Computed values

MAX-phase CGaTi2 by HSE06 -> electronic density of states near the Fermi level (within about 0.2 eV) 0.264 states/eV per atom
NbPRu(001) slab (space group No. 62), 14.3 Å slab by r2SCAN -> average nearest-neighbor distance 2.434 Å, geometric slab thickness excluding atomic radii 12.89 Å, smallest interatomic separation 2.306 Å
B6CaCr2 (space group No. 71), neutral point defect v_B (site 1 of 2), pure-element reservoirs, 27-atom supercell by PBEsol -> formation enthalpy 1.83 eV
SnCl2 (space group C2/m), neutral Cl vacancy (site 2 of 3), 27-atom cell by r2SCAN+rVV10 -> mean radial displacement of the defect's first coordination shell (positive outward) -0.358 Å, largest atomic shift in the host crystal 1.302 Å
Al5NbNiRu5 (space group No. 119), neutral point defect N_i, 24-atom supercell by GAM -> electronic density of states near the Fermi level (within about 0.4 eV) 0.284 states/eV per atom
Mg14SnY (space group No. 38), point defect Cd_Mg (site 4 of 7), 1-in-42 replacement by LDA -> electronic density of states near the Fermi level (within about 0.4 eV) 0.475 states/eV per atom
Cr2MnO8Te (space group No. 65) by BLYP (remark: not the ground state) -> electronic density of states near the Fermi level (within about 0.4 eV) 0.321 states/eV per atom, spin polarization P close to the Fermi level 34.10 %, largest local spin magnetic moment μ_spin 2.552 μB
BiO4Ru (space group No. 63) by PBEsol -> calculated energy gap 0.00 eV
ordered Ta0.4Nb0.6Ru (space group No. 10), neutral point defect v_Ta, pure-element reservoirs, 30-atom supercell by HSE06 (remark: doubtful: it includes the strain energy of another functional's geometry) -> formation enthalpy 4.07 eV
Ru4Zn2GaGe (space group P4/mmm) by rev-vdW-DF2 -> electronic density of states near the Fermi level (within about 0.4 eV) 1.008 states/eV per atom
InAlP2 (space group I-42d), Ge substituting for In, 1 in 8 by PBEsol -> substitution energy 1.08 eV
AsCCr3(110) slab (space group No. 63), 8.4 Å slab by r2SCAN (remark: not the ground state; doubtful) -> γ_surf 1.46 J m-2
Ge2PtRh(010) slab (space group No. 31), 5.5 Å slab by PBEsol+DMFT -> maximum long-time d-shell magnetic moment in the paramagnetic phase 0.070 μB, instantaneous d-shell moment (maximum over sites) 1.163 μB, mass enhancement m*/m 1.044
HfGeO4 (space group I41/a), Re substituting for Hf, 1 in 10 by HSE06 (remark: doubtful: two programs disagree under PBEsol) -> substitution energy 9.30 eV
Ca4Mg(001) slab (space group No. 114), 11.5 Å slab by r2SCAN -> electronic density of states near the Fermi level (within about 0.2 eV) 1.103 states/eV per atom
Ag2Au3In(11-20) slab (space group No. 187), 4.4 Å slab by r2SCAN (remark: doubtful) -> work function Φ 4.82 eV
Cu2FePt (space group No. 119), neutral point defect v_Fe, 32-atom supercell by r2SCAN+rVV10 -> electronic density of states near the Fermi level (within about 0.4 eV) 0.502 states/eV per atom, spin polarization P close to the Fermi level -49.85 %, net magnetic moment of the simulation cell (spin only) 26.11 μB, largest local spin magnetic moment μ_spin 3.377 μB
Hf3PTe3 (space group P21/m), (010) surface, 3.8 Å film by r2SCAN -> γ_surf 0.83 J m-2
ordered PbS0.5Se0.5(100) slab (space group No. 69), 10.6 Å slab by r2SCAN+rVV10 -> calculated direct band gap 0.277 eV; vs experimental value: bulk PbS0.5Se0.5 (alloy, Fm-3m): band gap 0.33 eV (300 K)
O6OsSr2Ti (space group No. 225) by rMS-RPBEl -> electronic density of states near the Fermi level (within about 0.4 eV) 0.469 states/eV per atom
Hf2Zr2Ta3NbSn4 (space group C2) by r2SCAN+D3(BJ)-ATM -> electronic density of states near the Fermi level (within about 0.4 eV) 0.505 states/eV per atom
Ir3Ni(100) slab (space group No. 139), 9.4 Å slab by LDA -> work function Φ 5.49 eV
Pd2Y3Zn(10-10) slab (space group No. 164), 8.5 Å slab by HSE06 -> calculated energy gap 0.00 eV
Hf5NbRu4 (space group No. 123) by HSE06 -> calculated energy gap 0.00 eV